DFT results

At the PBEsol level, Ga2AlAs2Sb [Imm2, No. 44] shows a computed smallest direct gap of 0.393 eV.
At the HSE06 level, ScLuAl2O6 [P2_1/c, No. 14] (pressurized to 6 GPa) shows a computed smallest direct gap of 4.979 eV.
At the r²SCAN level, K3NbO8 [I-42m] shows a computed smallest direct gap of 3.392 eV.
At the PBE level, HfZr4O10 [I4/m, No. 87] ((100) in-plane biaxial strain of +1.5%) shows a computed smallest direct gap of 3.450 eV.
At the HSE06@PBE level, 3R-tungsten(IV) sulfide [R3m, No. 160] (uniaxial strain ∥ [0001]: +2%) shows a computed smallest direct gap of 2.479 eV. Experimentally, unstrained WS2 (3R, R3m) has a smallest direct gap of 2.06 eV (77 K, A exciton transition energy, exciton binding not added).
At the rev-vdW-DF2 level, W3MoSe8 [Imm2] (-4.5% biaxial strain in the (010) plane) shows a computed smallest direct gap of 0.934 eV.
According to PBEsol, K2Sn2Se5 [C2/c] (at 4.5 GPa) has a computed smallest direct gap of 0.888 eV.
At the LDA level, Cs2RbTaSe8 [I-42m, No. 121] shows a computed smallest direct gap of 0.756 eV.
According to rSCAN, zinc-blende ZnS has a computed smallest direct gap of 2.707 eV. As measured, ZnS (F-43m) has a band gap of 3.6 eV (sphalerite, at Γ).
At the LDA level, LaBiO3 [R3c, No. 161] shows a computed smallest direct gap of 3.225 eV.
According to HSE06@PBE, alpha-anhydrous magnesium chloride [R-3m, No. 166] (+3% biaxial strain parallel to (0001), zero out-of-plane strain) has a computed smallest direct gap of 6.581 eV. Experiment gives unstrained MgCl2 (R-3m) a band gap of 9.2 eV.
At the GW (G0W0@PBE) level, wurtzite MgTe [P63mc] shows a computed smallest direct gap of 3.610 eV. Measurements on MgTe (P63mc) find a band gap of 3.49 eV (β, wurtzite, direct).
At the PBE level, 2H-SiC [P63mc] (+1% biaxial strain in the (11-20) plane) shows a computed smallest direct gap of 3.953 eV. Measurements on unstrained SiC (3C, F-43m) find a smallest direct gap of 5.8 eV (X5v-X1c critical point transition, assigned with band calculation, reflectivity).
According to PBE+D3(BJ), GaBNP [P-6m2, No. 187] (uniaxial strain ∥ [11-20]: +2.4%) has a computed smallest direct gap of 0.485 eV.
According to PBEsol, InBAlN3 [P2_1, No. 4] has a computed smallest direct gap of 2.520 eV.
At the GFN1-xTB (tight binding) level, hexagonal diamond elemental silicon [P6_3/mmc, No. 194] shows a computed smallest direct gap of 0.865 eV. As measured, Si (diamond, Fd-3m) has a smallest direct gap of 3.4 eV (approximate).
According to AM05, barium indium niobate (Ba2InNbO6) [Amm2, No. 38] (lattice parameters set to Pb2InNbO6 values) has a computed smallest direct gap of 2.798 eV.
At the r²SCAN level, chalcopyrite silver aluminum ditelluride shows a computed smallest direct gap of 1.544 eV. As measured, it has a band gap of 2.35 eV.
According to PBE, HfZrGe2O8 [I-4, No. 82] ((001) in-plane biaxial strain of +1.5%) has a computed smallest direct gap of 3.962 eV.
At the PBE level, MgCdSSe [P3m1, No. 156] ((10-10) in-plane biaxial strain of -2.4%) shows a computed smallest direct gap of 1.361 eV.
According to r²SCAN, Sc3InGa2N6 [C2, No. 5] (lattice parameters set to Sc3InAl2N6 values) has a computed smallest direct gap of 2.175 eV.
At the HSE06 level, lanthanum oxytelluride (La2O2Te) [I4/mmm, No. 139] (lattice parameters set to Gd2O2Te values) shows a computed smallest direct gap of 2.997 eV.
At the HSE06@PBE level, Cs3SbAsBr9 [P3m1, No. 156] shows a computed smallest direct gap of 2.668 eV.
At the LAK level, rhombohedral perovskite BiAlO3 shows a computed smallest direct gap of 3.713 eV.
At the PBE level, CsO3Cl [R3m, No. 160] ((11-20) in-plane biaxial strain of -1.5%) shows a computed smallest direct gap of 5.348 eV.
According to PBE0, Ba2SrHf3O9 [P4/mmm] has a computed smallest direct gap of 6.201 eV.
At the PBEsol level, Cu2PbGeS4 [I-4, No. 82] ((001) in-plane biaxial strain of -2.4%) shows a computed smallest direct gap of 0.977 eV. Measurements on unstrained Cu2PbGeS4 (P31) find a smallest direct gap of 1.78 eV (powder, diffuse reflectance).
According to HSE06@PBE, YAlO3 [R-3] (+0.5% biaxial strain in the (0001) plane) has a computed smallest direct gap of 6.733 eV.
According to HSE06, 1T-HfS2 [P-3m1] (+2.25% shear strain between [1-100] and [11-20]) has a computed smallest direct gap of 2.671 eV.
At the PBE0@PBE level, TaNbS5 [Pmm2] shows a computed smallest direct gap of 2.596 eV.
According to r²SCAN+rVV10, MgZnO2 [R3m, No. 160] has a computed smallest direct gap of 2.061 eV. Experiment gives MgZnO2 (alloy, P63mc) a band gap of 4.5 eV (film).
According to PBEsol, a 2D slab of In2SeS has a computed smallest direct gap of 1.853 eV.